Simulation summary

Formula  Space group  Case  Functional  Remark  Theoretical lowest direct bandgap [eV]  experiment
trigonal Zn2Cd2HgSe5  P3m1  -  PBE+D3(BJ)  doubtful: the gap is so narrow that the bands may be crossed or inverted  0.075  -
triclinic Sc8InGaAl2N12  P-1  -4.5% biaxial strain in the (001) plane  PBE  -  0.575  -
cubic lithium oxide (Li2O)  Fm-3m  -  PBE0@PBE  -  7.587  -
orthorhombic GaAl2B2As5  Imm2  -2% uniaxial strain along [100]  HSE06  -  1.123  -
rhombohedral Al3Ta3N8  R-3m  -  HSE06  -  2.698  -
SnSi5  P3m1  -  LDA  doubtful: the gap is so narrow that the bands may be crossed or inverted  0.559  -
YAl3O6  R3  +0.8% uniaxial strain along [0001]  PBEsol  -  5.052  -
monoclinic Al2TaNbS8  C2  +1.5% biaxial strain in the (001) plane  HSE06@PBE  -  2.663  -
monoclinic MgBeS4  P2_1/c  -  HSE06@PBE  -  3.162  -
trigonal Ca3SiS  P3m1  -  HSE06  -  1.472  -
4H-silicon carbide  P6_3mc  started as P63mc (form 2)  r²SCAN  -  3.789  SiC (3C, F-43m): smallest direct gap = 6.0 eV (298 K)
trigonal HgZn3S2Se2  P3m1  -  r²SCAN+D3(BJ)  -  1.224  -
orthorhombic Al2PAs  Pmn2_1  +1.6% biaxial strain in the (001) plane, other dimensions held  HSE06  -  2.334  -
orthorhombic lanthanum arsenate (LaAsO4)  Cmc2_1  -  PBE  -  2.518  -
WMoS4  P-3m1  -3% biaxial strain in the (0001) plane, other dimensions held  PBEsol  -  1.905  unstrained WMoS4 (alloy, P63/mmc): smallest direct gap = 1.92 eV (80 K, reflectance)
trigonal W2SeTe3  P3m1  -  HSEsol  -  1.174  -
tetragonal yttrium niobate (YNbO4)  P-4m2  -  GW (G0W0 from PBE)  -  3.272  YNbO4 (C2/c): band gap = 4.1 eV
Pb3CdSSe3  R3m  +2% biaxial strain in the (0001) plane  HSE06  -  0.871  -
Cs2AuScCl6  P-3m1  -  revTPSS  -  2.292  -
cubic germanium nitride (Ge3N4)  I-43d  -  HSE06@PBE  -  3.355  -
cubic cesium lead bromide (CsPbBr3)  Pm-3m  on the lattice of CsHgBr3  PBE  -  1.068  -
tetragonal Ga2AlP3  I-4m2  -  PBE  -  1.783  -
trigonal HfSSe  P3m1  +1% biaxial strain in the (0001) plane  HSE06@PBE  -  2.588  -
rhombohedral ScZnAlO4  R3m  -3.6% biaxial strain in the (0001) plane, other dimensions held  PBEsol  -  3.414  -